Al5As3Sb2 (space group Imm2), (001) plane strained biaxially by +3% by PBEsol (remark: without LO-TO splitting) -> ω_max(Γ) 337 cm-1
intermetallic Ta2NbAl9 (space group Fmmm) by HSE06 -> DOS within ~0.4 eV of E_F 0.125 states/eV per atom
Cd3SSeTe (space group P3m1) by LDA -> ΔH_f -0.5 eV per atom
Na2GeBr4 (space group Cmmm) by TM -> volume per atom 28 Å³/atom
LiBa2AgBr6 (lithium barium silver bromide) (space group R3) by r2SCAN -> ΔH_f -2.0 eV per atom
Ba2Sr2InGa3Al4 (space group I4mm), [110]–[001] shear strain: +3% by r2SCAN -> DOS within ~0.4 eV of E_F 0.290 states/eV per atom, energy difference ΔE with respect to the unstrained lattice 2.000 meV/atom, shear stress σ_s 0.776 GPa
MgZn3Se3Te (space group P3m1), -1% biaxial strain in the (11-20) plane by HSE06 -> volume per atom 25 Å³/atom
V2Ru (space group P-3m1) by r2SCAN -> lattice constant a 4.210 Å, unit-cell parameter c 5.154 Å, D_calc 8.518 g/cm3, average nearest-neighbour interatomic distance 2.555 Å
intermetallic La2Pt2Hg (space group Immm) by SevenNet-0 (machine-learned potential) (remark: doubtful: it relaxed to a cell whose proportions differ from the given one's by over 8%) -> G_VRH 10.95 GPa, Young's modulus E in the Hill approximation 31.45 GPa, isotropic Poisson ratio (VRH) 0.436, polycrystalline P-wave velocity 2.870 km s⁻¹, transverse wave speed c_T in a polycrystalline solid 0.969 km s⁻¹, θ_D from the mean sound velocity 112.6 K
ZrNbMo2N4 (zirconium niobium molybdenum nitride) (space group Pmm2) by r2SCAN -> intrinsic resistivity at 300 K 38 uOhm cm
Cu2Sb-type MnAlGe (space group P4/nmm), +2% uniaxial strain along [001], other dimensions held by AM05 -> calculated E_g 0.0 eV; vs measured: unstrained MnAlGe (P4/nmm): band gap = 0 eV (metallic, no gap)
BaSrH3Cl (space group C2/m) by GLLB-SC -> calculated lowest direct bandgap 4.611 eV